Simulation summary

Compound & Symmetry & Case & Method & Remark & Result & measured \\
\hline
monoclinic Zr2TiPdSi4 & Pm & - & PBEsol & - & average volume per atom 15.8 Å³/atom & - \\
orthorhombic ordered AlAs0.5Sb0.5 & C222 & -3% uniaxial strain along [100] & PBE & - & average volume per atom 26.5 Å³/atom & - \\
Ga6N5P & Cm & +3% uniaxial strain along [010] & PBEsol & - & energy relative to the unstrained structure 7.974 meV atom⁻¹; uniaxial tensile stress (negative in compression) 6.737 GPa & - \\
SnPtS2Se2 & C2/m & - & revTPSS & - & directional harmonic mean hole mass ⟨1/mh*⟩⁻¹ 0.404 m_e & - \\
tetragonal MnFe2Ni3 & P4/mmm & -1% biaxial strain in the (001) plane & rSCAN & - & D(E) averaged from about 0.2 eV below to about 0.2 eV above EF 0.557 states/eV per atom; electron spin polarization in an energy window around EF -41.41 %; largest local magnetic moment (spin contribution) 3.370 μ_B & - \\
Bi3SbSe6 & - & two-dimensional (2D) nanosheet & PW91 & doubtful & ionization potential 5.73 eV & - \\
monoclinic ordered W0.5Mo0.5S2 & Cm & -2.4% biaxial strain in the (100) plane & PET-OMAD-S+D3(BJ) (machine-learned potential) & - & average volume per atom 15.7 Å³/atom & - \\
trigonal Zr2TaN3 & P-3m1 & - & WC & - & computed bandgap energy 0.00 eV & - \\
zircon GdVO4 & - & - & SevenNet-0 (machine-learned potential) & - & average volume per atom 14.2 Å³/atom & volume = 13.63 Å³/atom (diffraction) \\
wurtzite ZnO & - & +2.4% uniaxial strain along [0001] & PBE & - & average volume per atom 12.5 Å³/atom & unstrained ZnO (P63mc): volume = 11.80 Å³/atom (diffraction) \\
monoclinic SnC3O8 & C2 & - & SevenNet-0 (machine-learned potential) & - & minimum optical phonon frequency ω_min at the Γ point (imaginary modes negative) 117.1 cm^-1 & - \\
Ga2TeS & Ima2 & -1.5% biaxial strain in the (001) plane & PBE & - & average volume per atom 26.4 Å³/atom & - \\
HfPtS4 & - & sheet, +1.5% biaxial strain in its plane & PBEsol & - & electron affinity (EA) 5.24 eV & - \\
cubic WRhCd2 & Fm-3m & - & r2SCAN & doubtful: it includes the strain energy of another functional's geometry & formation energy 0.78 eV per atom & - \\
cubic NaLaZr2O6 & Fm-3m & - & r2SCAN+D3(BJ)-ATM & - & energy relative to the Amm2 phase 98.26 meV atom⁻¹ & - \\
ScInBN3 & C2/m & - & PBE & doubtful: it includes the strain energy of another functional's geometry & formation energy -0.28 eV per atom & - \\
B1 NaCl & - & at 4 GPa & HSE06@PBE & - & computed min. direct gap 7.027 eV & NaCl (Fm-3m) at ambient pressure: band gap = 8.8 eV (single crystal, approximate, from Wannier-Mott exciton series limit) \\
cubic K2Te & Fm-3m & - & r2SCAN & - & density ρ 2.494 g/cc; average nearest-neighbor distance 3.544 angstrom; unit cell dimension a 8.184 angstrom; ⟨d⟩ from the K site to its 4 NNs 3.544 angstrom & density = 2.52 g/cm³ (fluorite, pycnometric), a = 8.168 Å (antifluorite) \\
thortveitite-type In2Ge2O7 & - & at 6 GPa & PBE & - & unit cell dimension a 6.670 angstrom; b-axis lattice constant 8.788 angstrom; lattice parameter c 4.958 angstrom; density ρ 5.681 g/cc; average nearest-neighbor distance 1.831 angstrom; shortest bond length from Ge to its first coordination sphere 1.750 angstrom & In2Ge2O7 (C2/m): a = 6.647, b = 8.773, c = 4.918 Å (300 K, X-ray diffraction, on the paper's own axes) \\
FeB-type TiSi & Pnma & +2% uniaxial strain along [001] & PBE & - & minimum optical phonon frequency ω_min at the Γ point (imaginary modes negative) 160.3 cm^-1 & - \\
orthorhombic ordered NbW0.5Mo0.5Se4 & Imm2 & -4.5% biaxial strain in the (010) plane, other dimensions held & PBE+D3(BJ) & - & average nearest-neighbor distance 2.533 angstrom; shortest bond length from Nb to its first coordination sphere 2.553 angstrom; d_max from Nb to its first coordination shell 2.555 angstrom & - \\
monoclinic HfVO4 & Pc & +1.5% biaxial strain in the (010) plane & PBEsol & - & unit cell dimension a 4.967 angstrom; b-axis lattice constant 4.775 angstrom; lattice parameter c 5.378 angstrom; density ρ 7.689 g/cc; average nearest-neighbor distance 1.906 angstrom; shortest bond length from Hf to its first coordination sphere 2.022 angstrom & - \\
rhombohedral LuAu3Al7 & R-3c & +1% uniaxial strain along [11-20] & PET-OMat-S (machine-learned potential) & - & average volume per atom 18.0 Å³/atom & unstrained LuAu3Al7 (R-3c): volume = 17.52 Å³/atom (diffraction) \\
monoclinic Ca2VN3 & C2/c & +2.25% biaxial strain in the (001) plane & PET-OMAD-S (machine-learned potential) & - & energy relative to the unstrained structure 7.783 meV atom⁻¹; mean in-plane stress σ∥ (positive = tensile) 3.863 GPa & - \\
monoclinic CuCrP2O7 & C2 & - & PBE+U & - & largest local magnetic moment (spin contribution) 3.130 μ_B & - \\
trigonal Nb2C & P-3m1 & +1% biaxial strain in the (0001) plane, other dimensions held & r2SCAN & without LO-TO splitting & top zone-centre optical mode 597 cm^-1 & - \\
wurtzite AlN & P63mc & -2.4% biaxial strain in the (0001) plane, other dimensions held & HSE06 & - & computed min. direct gap 6.358 eV & unstrained AlN (adamantine, P63mc): band gap = 6.2 eV (300 K) \\
cubic SrCaFeNbO6 & F-43m & - & PW91 & - & total magnetic moment per atom 0.10 μ_B/atom & - \\
trigonal SnMoS2Se2 & P3m1 & +1.6% biaxial strain in the (0001) plane & PBE+D3(BJ) & - & relative change in the (0001) interplanar spacing -1.417 % & - \\
orthorhombic Pd2InBi & Pmn21 & on the lattice of Pd2InSb & r2SCAN & - & D(E) averaged from about 0.2 eV below to about 0.2 eV above EF 0.283 states/eV per atom & - \\
beta-ZrNCl & - & at 3 GPa & SevenNet-0+D3(BJ) (machine-learned potential) & - & average volume per atom 16.6 Å³/atom & ZrNCl (R-3m) at ambient pressure: volume = 17.29 Å³/atom (diffraction) \\
rhombohedral GeSi2C2 & R3m & - & LDA & - & D(E) averaged from about 0.2 eV below to about 0.2 eV above EF 0.228 states/eV per atom & - \\